First-principles data

At the r2SCAN+D3(BJ)-ATM level, TiWS2Te2 (P3m1) shows a V/N of 23 A^3/atom.
At the HSE level, BaPdZnGa (Cm) shows a V/N of 25 A^3/atom.
According to r²SCAN, Eu3Mg2Cu2P4 (P-3m1) has a V/N of 21 A^3/atom.
According to AM05, BaMgAg2In (I-4m2) has a V/N of 26 A^3/atom.
According to r2SCANh, NbRuAs (F-43m) has a V/N of 17 A^3/atom.
At the DFT-LDA level, SnSi2 (I-4m2) (biaxial ε∥ = +1%, (001) plane) shows a V/N of 24 A^3/atom.
At the r²SCAN level, La3SbTe2 (Immm) shows a V/N of 35 A^3/atom.
At the HSE level, BaMgPdZn (Cm) shows a V/N of 27 A^3/atom.
At the GGA-PBEsol level, Ta4GeSiN2 (P-6m2) shows a V/N of 14 A^3/atom.
At the r²SCAN level, AgBiOSe (P4/nmm) (-1.5% biaxial strain in the (110) plane) shows a V/N of 19 A^3/atom.
According to HSE, Ti3Zn2In (Cmmm) has a V/N of 17 A^3/atom.
According to GGA-PBEsol, Mg3AsClI2 (Pm) has a V/N of 32 A^3/atom.
According to r2SCAN+D3(BJ), Hf2TaVS4Se4 (C2/m) has a V/N of 22 A^3/atom.
At the rev-vdW-DF2 level, TaPt2 (I4/mmm) shows a V/N of 16 A^3/atom. As measured, TaPt2 (Cmcm) has a volume of 15.90 Å³/atom (diffraction).
According to r²SCAN, IrAl7 (Cmmm) has a V/N of 15 A^3/atom.
According to r²SCAN, Na2CaGeCl6 (R3) has a V/N of 26 A^3/atom.
According to Stillinger-Weber (force field), HgZn3SeTe3 (R3m) has a V/N of 28 A^3/atom.
According to MACE-MPA-0 (machine-learned potential), HfScAu8Zn2 (P-1) (at 4.5 GPa) has a V/N of 17 A^3/atom.
At the mBEEF level, K2HgSe (Fm-3m) shows a V/N of 33 A^3/atom.
At the PET-OMAD-S (machine-learned potential) level, LaZrSi (P4/nmm) shows a V/N of 24 A^3/atom.
At the r2SCAN+SOC level, YZr2N3 (P-3m1) shows a V/N of 13 A^3/atom.
According to HSE, Pt5SnSb (P4/mmm) has a V/N of 17 A^3/atom.
According to r²SCAN, Sc2PbSnO6 (R3) (biaxial ε∥ = +2%, (0001) plane) has a V/N of 13 A^3/atom.
At the HSE level, CaPbHf2O6 (Imm2) shows a V/N of 13 A^3/atom.